{"compound": "BiHfCa₂O₆", "space_group": "R3", "system": "+3% uniaxial strain along [1-100]", "method": "r2SCAN meta-GGA", "density of electronic states g(E) within roughly 0.2 eV on either side of the Fermi level [states/eV per atom]": 0.369, "strain energy per atom [meV per atom]": 6.538, "axial stress under uniaxial loading (tensile positive) [GPa]": 5.125}
{"compound": "CoB", "space_group": "Pnma", "system": "+1.5% shear strain between [100] and [010]", "method": "optB88-vdW", "remark": "doubtful: the average over energy may be far from the value at the Fermi level itself, and can even change the other way", "density of electronic states g(E) within roughly 0.2 eV on either side of the Fermi level [states/eV per atom]": 0.203}
{"compound": "RuTlRb₂F₆", "space_group": "Fm3̄m", "method": "HSE06 hybrid DFT", "largest atomic spin magnetic moment [μ_B]": 0.878}
{"compound": "Sr3CoBi2O9", "space_group": "P-3m1", "method": "GGA-PBEsol", "softest optical mode frequency at q = 0 (negative if unstable) [cm⁻¹]": -164.7}
{"compound": "Ta₂TiZrN₄", "space_group": "Pmm2", "system": "+2% biaxial strain in the (001) plane", "method": "r2SCAN meta-GGA", "average volume per atom [Å³ per atom]": 11}
{"compound": "Na2LiCu3C6", "space_group": "R32", "method": "r2SCAN meta-GGA", "median optical transition energy [eV]": 4.351}
{"compound": "AgNaC₂N₂", "space_group": "R3̄m", "method": "PET-MAD-S 1.6 (machine-learned potential)", "remark": "without LO-TO splitting", "highest-frequency Γ mode without LO–TO splitting [cm⁻¹]": 2155}
{"compound": "InTlF₆", "space_group": "R3̄", "system": "on the lattice of TlGaF6", "method": "GGA-PBEsol", "Voigt–Reuss–Hill shear modulus [GPa]": 17.16, "Hill-averaged Young's modulus [GPa]": 46.24, "single-crystal elastic constant C11 [GPa]": 71.20, "single-crystal elastic constant C12 [GPa]": 31.83, "single-crystal elastic constant C13 [GPa]": 46.56}
{"compound": "Hg₄La₂Ba", "space_group": "Immm", "method": "r2SCAN meta-GGA", "calculated band gap [eV]": 0.0}
{"compound": "C₄H₁₂Si", "space_group": "Pnma", "system": "at 6 GPa", "method": "DD-r2SCANH", "calculated band gap [eV]": 9.8}
{"compound": "SnPb₂STeSe", "space_group": "Cm", "method": "r2SCANh", "calculated band gap [eV]": 1.0}
{"compound": "α-PbO2-type MgH₂", "system": "+1.6% uniaxial strain along [010], other dimensions held", "method": "TM", "directionally averaged hole effective mass (harmonic mean) [m₀]": 1.209, "strain energy per atom [meV per atom]": 0.478, "axial stress under uniaxial loading (tensile positive) [GPa]": 1.351}
{"compound": "Al₂Ag₅Y", "space_group": "I4/mmm", "method": "GGA-PBEsol", "density of electronic states g(E) within roughly 0.2 eV on either side of the Fermi level [states/eV per atom]": 0.323}
{"compound": "Pb₂AgLiTe₂F₂", "space_group": "P4̄m2", "method": "PET-MAD-S 1.6 (machine-learned potential)", "remark": "without LO-TO splitting", "highest-frequency Γ mode without LO–TO splitting [cm⁻¹]": 289}
{"compound": "Pt₇Ta", "space_group": "C2/m", "method": "PBEsol+SOC", "calculated band gap [eV]": 0.0}
{"compound": "Bi2Te3", "space_group": "R-3m", "system": "at 1 GPa", "method": "MS-B86bl", "average volume per atom [Å³ per atom]": 32, "experiment": "Bi2Te3 (R-3m) at ambient pressure: volume 33.95 Å³/atom (diffraction)"}
{"compound": "Mo₂SSe₂Te", "space_group": "P3m1", "system": "+2% biaxial strain in the (0001) plane", "method": "GW (G0W0@HSE06)", "calculated band gap [eV]": 0.7}
{"compound": "AgHfLaN", "space_group": "Cmcm", "method": "OFR2", "calculated band gap [eV]": 0.0}
{"compound": "NbZrS₄", "space_group": "P2/m", "method": "HSE06+D3(BJ)", "calculated band gap [eV]": 0.0}
{"compound": "TiUCsTe₅", "space_group": "Pmma", "method": "HSEsol", "magnetic moment per atom [Bohr magnetons per atom]": 0.3}
{"compound": "PtAg₂F₆", "space_group": "P3̄m1", "method": "PET-MAD-S 1.6 (machine-learned potential)", "average volume per atom [Å³ per atom]": 13}
{"compound": "Ta6CP5", "space_group": "Amm2", "method": "HSE06 hybrid DFT", "remark": "doubtful: it includes the strain energy of another functional's geometry", "formation energy [eV atom⁻¹]": -0.4}
{"compound": "Sc3AlN4", "space_group": "P2/m", "system": "+1.5% biaxial strain in the (100) plane, other dimensions held", "method": "r2SCAN meta-GGA", "calculated smallest direct gap [eV]": 0.653}
{"compound": "Rh₅NiMo₄Mg₂", "space_group": "I4/mmm", "system": "+2% biaxial strain in the (001) plane, other dimensions held", "method": "GGA-PBEsol", "density of electronic states g(E) within roughly 0.4 eV on either side of the Fermi level [states/eV per atom]": 0.732, "average in-plane stress (σxx + σyy)/2 (tensile > 0) [GPa]": 8.987}